r²SCAN gives purple plague (AuAl2) (Fm-3m) (-1.2% biaxial strain in the (001) plane) (remark: without LO-TO splitting) a maximum zone-center phonon frequency (no LO-TO splitting) of 276 1/cm.

r²SCAN predicts that CoPt5Fe2 (I4/mmm) (remark: without LO-TO splitting) has a maximum zone-center phonon frequency (no LO-TO splitting) of 236 1/cm.

PET-MAD-S 1.6 (machine-learned potential) predicts that rhombohedral ZnSnSSe (R-3m, No. 166) (remark: without LO-TO splitting) has a maximum zone-center phonon frequency (no LO-TO splitting) of 259 1/cm.

MACE-MPA-0 (machine-learned potential) gives InFeB2O6 (R-3) (-1% uniaxial strain along [11-20]) (remark: not the ground state; without LO-TO splitting) a maximum zone-center phonon frequency (no LO-TO splitting) of 1145 1/cm.

vdW-DF2 gives tetragonal HfPtPd2 (P4/mmm, No. 123) (remark: without LO-TO splitting) a maximum zone-center phonon frequency (no LO-TO splitting) of 172 1/cm.

r²SCAN+D3(BJ) predicts that Ti2Rh2AsP (P-4m2) (remark: without LO-TO splitting) has a maximum zone-center phonon frequency (no LO-TO splitting) of 334 1/cm.

HSEsol predicts that cubic VCu3 (Fm-3m, No. 225) (remark: without LO-TO splitting) has a maximum zone-center phonon frequency (no LO-TO splitting) of 273 1/cm.

GGA-PBEsol gives orthorhombic InGa2NAs2 (Imm2, No. 44) ([100], [001] shear strain component = +2.25%) (remark: without LO-TO splitting) a maximum zone-center phonon frequency (no LO-TO splitting) of 434 1/cm.

optB88-vdW predicts that rhombohedral CdAt2 (R-3m, No. 166) (at 1 GPa) (remark: without LO-TO splitting) has a maximum zone-center phonon frequency (no LO-TO splitting) of 122 1/cm.

r²SCAN predicts that orthorhombic Cs2SrI3Cl (Immm, No. 71) (at the lattice parameters of Cs2CaI3Cl) (remark: without LO-TO splitting) has a maximum zone-center phonon frequency (no LO-TO splitting) of 319 1/cm.

GGA-PBEsol predicts that VWNbC3 (Imm2) (remark: without LO-TO splitting) has a maximum zone-center phonon frequency (no LO-TO splitting) of 678 1/cm.

r²SCAN predicts that rhombohedral MnPtO3 (R-3, No. 148) (remark: without LO-TO splitting) has a maximum zone-center phonon frequency (no LO-TO splitting) of 594 1/cm.

HSE predicts that tetragonal Rb2SrMgBi2 (P-4m2, No. 115) (at the lattice parameters of Cs2SrMgBi2) (remark: without LO-TO splitting) has a maximum zone-center phonon frequency (no LO-TO splitting) of 172 1/cm.

In the lab, MgWO4 (P2/c) shows a highest zone-centre phonon of 916.8 cm⁻¹ (wolframite, single crystal, Raman scattering). r²SCAN predicts that wolframite-type MgWO4 (P2/c) (remark: without LO-TO splitting) has a maximum zone-center phonon frequency (no LO-TO splitting) of 921 1/cm.

HSE gives rhombohedral CdPbF6 (R-3, No. 148) (biaxially strained by +1.5% in the (0001) plane) (remark: doubtful: it relaxed to a cell whose proportions differ from the given one's by over 8%; without LO-TO splitting) a maximum zone-center phonon frequency (no LO-TO splitting) of 574 1/cm.

HSEsol predicts that Ba2Mg3Al (R-3m) (remark: without LO-TO splitting) has a maximum zone-center phonon frequency (no LO-TO splitting) of 228 1/cm.